First-principles data

Q: What does r2SCAN+D3(BJ)-ATM give for wurtzite InAs (space group P63mc)?
A: The computed largest gap near E_F is 0.203 eV and the computed energy separation between the highest filled and lowest empty states is 0.203 eV.
As measured, InAs (wurtzite, P63mc) has a band gap of 0.48 eV (nanostructure, 10 K, polarized photocurrent spectroscopy).

Q: What does PBEsol give for trigonal Li2Nb2Se3S(11-20) surface (space group No. 156) (5.2 Å thin film)?
A: The electron affinity (EA) is 4.55 eV.

Q: What does LDA give for Si replacing Al (site 2 of 5) in monoclinic Ga3Al5P5As3 (space group No. 8) (with 10% silicon) (remark: doubtful)?
A: The total spin magnetic moment of the cell is 0.134 μB and the maximum spin magnetic moment on a single atom is 0.012 μB.

Q: What does PBEsol give for tetragonal CsKH2Br4 (space group No. 97)?
A: The bulk modulus K is 12 GPa.